* Au3Pd2Ca2 (space group C2/m, no. 12): PET-OMat-S (machine-learned potential) volume per atom 20.8 A^3/atom
* PtTiZrHfS8 (space group P2/m, no. 10): HSE06+D3 volume per atom 21.1 A^3/atom
* Al6Fe6Cu3Mn (space group C2, no. 5): DFT-PBEsol volume per atom 11.5 A^3/atom
* Au3InAg12 (space group Fmm2, no. 42): DFT-r2SCAN volume per atom 17.6 A^3/atom
* BaSrMg4Ti4O14 (space group Cm): rigid-ion Morse (force field) volume per atom 11.8 A^3/atom
* Nb2Fe (space group I4/mmm): DFT-r2SCAN volume per atom 16.0 A^3/atom
* Ga2FeY8 (space group C2/m, no. 12): DFT-r2SCAN volume per atom 26.3 A^3/atom
* Ga2Ti6C (space group Fm-3m, no. 225): PET-OMat-S (machine-learned potential) volume per atom 15.3 A^3/atom
* YCa4Se5 (space group I4/mmm, no. 139): DFT-PBEsol volume per atom 24.6 A^3/atom
* pyrochlore Ir2In2O7: DFT-PBEsol volume per atom 11.4 A^3/atom
* palmierite-type barium orthovanadate: DFT-HSE06 volume per atom 15.9 A^3/atom [lab value: volume = 15.70 Å³/atom (diffraction)]
* Zn3AuPt2Y3 (space group P-62m, no. 189): MACE-MPA-0 (machine-learned potential) volume per atom 20.4 A^3/atom
* Ti3Ru (space group Cmcm): DFT-PBEsol volume per atom 15.2 A^3/atom
* GeS (germanium(II) sulfide) (space group Imma, no. 74): r²SCAN+D3(BJ) volume per atom 26.0 A^3/atom [lab value: GeS (Pnma): volume = 20.48 Å³/atom (diffraction)]
* Zn4CuIr3 (space group I4/mmm, no. 139): PET-MAD-S 1.6 (machine-learned potential) volume per atom 13.3 A^3/atom
* CoRhRu (space group I4mm, no. 107): PET-OMat-S (machine-learned potential) volume per atom 12.9 A^3/atom
* Hf3Ga3Al4Tl2 (space group F222): BEEF-vdW volume per atom 18.9 A^3/atom
* Pb7SnCu4 (space group P-43m, no. 215): DFT-PBEsol volume per atom 24.2 A^3/atom
* Pb2In3GaO8 (space group R-3m): DFT-HSE06 volume per atom 14.4 A^3/atom
* TiWO5 (space group Cm): PET-OMat-S (machine-learned potential) volume per atom 13.6 A^3/atom
* Rb3CsTe2Cl8Br4 (space group P-4m2, no. 115): DFT-r2SCAN volume per atom 32.9 A^3/atom
* InZnNO (space group Pmc21, no. 26): DFT-r2SCAN volume per atom 13.7 A^3/atom
* PbThI6 (space group P-31c, no. 163): r²SCAN+rVV10 volume per atom 44.4 A^3/atom
* MoW4Nb (space group Amm2, no. 38): PET-MAD-S 1.6 (machine-learned potential) volume per atom 16.2 A^3/atom